Simulation summary

pseudowollastonite-type BaGeO₃ was studied in r²SCAN, where its volume equals 18.3 Å³/atom.
Within r2SCAN+rVV10, CsSc₁₆Hf₁₂B₆S₂₄ [P2/m] is found to have a volume of 17.9 Å³/atom.
Within r²SCAN, La₃O₄Cl [I-4m2] (NM calculation) is found to have a volume of 21.1 Å³/atom.
Within r²SCAN, Nd₂Be₂O₅ [C2/c] is found to have a volume of 11.0 Å³/atom.
Hf₃Ge₄SbTe [Cmcm] was studied in r²SCAN, where its volume equals 19.9 Å³/atom.
Within PBE0, KC₃ON₄H [C2/c] is found to have a volume of 12.6 Å³/atom.
Within r²SCAN, Y₆Ge₁₇ [P6₃/mcm] is found to have a volume of 22.1 Å³/atom.
ThNF [Pnma] was studied in optB86b-vdW, where its volume equals 15.4 Å³/atom.
Within PBEsol, Cs₃Ba₇N [P4/mbm] is found to have a volume of 62.0 Å³/atom.
Hg₅(SO₄)S₄ [P1] was studied in r2SCAN+rVV10, where its volume equals 19.7 Å³/atom.
Within r²SCAN, Lu3SnNb3WO16 [P2] is found to have a volume of 12.2 Å³/atom.
Within r2SCANh, RaCa₇W₇MoO₃₂ [C2] is found to have a volume of 13.5 Å³/atom.
Ti2P3 [R-3m] was studied in r²SCAN, where its volume equals 16.8 Å³/atom.
GdMnHf₁₆(CN₂)₉N₁₈ [P3] was studied in r²SCAN, where its volume equals 12.4 Å³/atom.
In experiments on ZrSe3 (P21/m), the volume is 23.89 Å³/atom (diffraction). ZrSe3 [P21/m] was studied in optB86b-vdW, where its volume equals 23.8 Å³/atom.
MgIn2SeS3 [P41] was studied in r2SCAN+rVV10, where its volume equals 22.8 Å³/atom.
Within r²SCAN, ReAl₂ [Immm] is found to have a volume of 14.3 Å³/atom.
Within r²SCAN, Zr₅As₃O [P6₃/mcm] is found to have a volume of 17.1 Å³/atom.
Ti₄PdZnGa₁₀ [Pmmm] was studied in r²SCAN, where its volume equals 15.3 Å³/atom.
LiMgN [F-43m] was studied in HSE06, where its volume equals 10.1 Å³/atom.
TiSi₅N₈ [Pm] was studied in r²SCAN, where its volume equals 10.9 Å³/atom.
Pb₂Mn₃O₈ [C2/m] was studied in r2SCAN+U+rVV10, where its volume equals 13.0 Å³/atom.
Within r2SCAN+rVV10, Cs₂Li₅Bi₂ [P-3m1] is found to have a volume of 33.6 Å³/atom.
Within r2SCAN+rVV10, Lu4Zr3O12 [P-1] is found to have a volume of 12.7 Å³/atom.
Measurements on Li2WO4 (C2/c) find a volume of 10.36 Å³/atom (diffraction). Within r²SCAN, Li₂WO₄ [Fd-3m] is found to have a volume of 10.8 Å³/atom.
Experiment gives ScVO4 (I41/amd) a volume of 11.72 Å³/atom (diffraction). Within r2SCAN+rVV10, ScVO4 [C2/m] is found to have a volume of 13.1 Å³/atom.
Measurements on Ta2O5 (Pmmm) find a volume of 12.73 Å³/atom (diffraction). Within r2SCAN+rVV10, Ta₂O₅ [I4/mmm] is found to have a volume of 17.8 Å³/atom.
Within r²SCAN, InHf29N40 [Cm] is found to have a volume of 13.2 Å³/atom.
Within r²SCAN, Co₃Rh₂Pd₄ [I4/mmm] is found to have a volume of 13.6 Å³/atom.
Within r²SCAN, Na₂Mg₅Al₁₈O₃₂F₂ [R3m] is found to have a volume of 10.5 Å³/atom.
ZnTiN₂ [P3m1] was studied in r²SCAN, where its volume equals 10.6 Å³/atom.
Within r²SCAN, SiN [P6₃/mmc] is found to have a volume of 12.0 Å³/atom.